compound & space group & case & theory & remark & result & experiment \\
\hline
Cu-Ag-Sn compound Cu$_{3}$Ag$_{3}$Sn$_{2}$ & P4mm & - & PBE & - & average volume per atom 17.4 Å3/atom & - \\
Si4CGe3 & Amm2 & -1.6% uniaxial strain along [010] & GFN1-xTB (tight binding) & - & density of electronic states g(E) within roughly 0.2 eV on either side of the Fermi level 0.160 states/eV per atom; strain energy per atom 2.067 meV per atom; uniaxial stress (tension positive) -2.087 GPa & - \\
yttrium scandium aluminum nitride (Y$_{2}$Sc$_{3}$AlN$_{6}$) & P3m1 & +0.5% equibiaxial strain in (0001) & PET-OMat-S (machine-learned potential) & - & average volume per atom 12.2 Å3/atom & - \\
zirconium carbide (Zr$_{3}$C$_{2}$) & P6$_{3}$/mmc & lattice fixed to that of Ta$_{3}$C$_{2}$ & PBE & - & density of electronic states g(E) within roughly 0.2 eV on either side of the Fermi level 0.154 states/eV per atom & - \\
niobium molybdenum nitride (NbMoN$_{2}$) & P-3m1 & - & PBEsol & - & density of electronic states g(E) within roughly 0.2 eV on either side of the Fermi level 0.354 states/eV per atom & - \\
rock-salt lead(II) telluride & - & - & PET-OMat-S (machine-learned potential) & - & average volume per atom 35.5 Å3/atom & volume 29.18 Å³/atom (diffraction) \\
Zr2HfN3 & Immm & - & PBEsol & - & enthalpy of formation -2.18 eV atom⁻¹ & - \\
barium zirconium titanium oxide (Ba$_{3}$ZrTi$_{2}$O$_{9}$) & Cmm2 & at a pressure of 5 GPa & PET-OMat-S (machine-learned potential) & - & average volume per atom 13.6 Å3/atom & - \\
Pt-Mn compound PtMn & P4/mmm & - & PBEsol & doubtful: the run may have ended in a false, metastable or unconverged electronic or spin state & cell parameter a 2.741 Å; unit-cell edge length c 3.698 Å; D$_{calc}$ 14.94 g/cm^3; nearest-neighbor distance averaged over all atoms 2.679 Å & a = 2.726, c = 3.712 Å (diffraction) \\
Cd2SeS & P-4m2 & -1% uniaxial strain along [100] & Stillinger-Weber (force field) & - & strain energy per atom 0.764 meV per atom; uniaxial stress (tension positive) -0.928 GPa & - \\
TaAl & P4/mmm & -1% uniaxial strain along [001] & PET-OMat-S (machine-learned potential) & without LO-TO splitting & maximum zone-center phonon frequency (no LO-TO splitting) 301 1/cm & - \\
AgAlO2 & P4/mmm & on the lattice of AgGaO2 & LDA & doubtful & density of electronic states g(E) within roughly 0.2 eV on either side of the Fermi level 0.198 states/eV per atom & - \\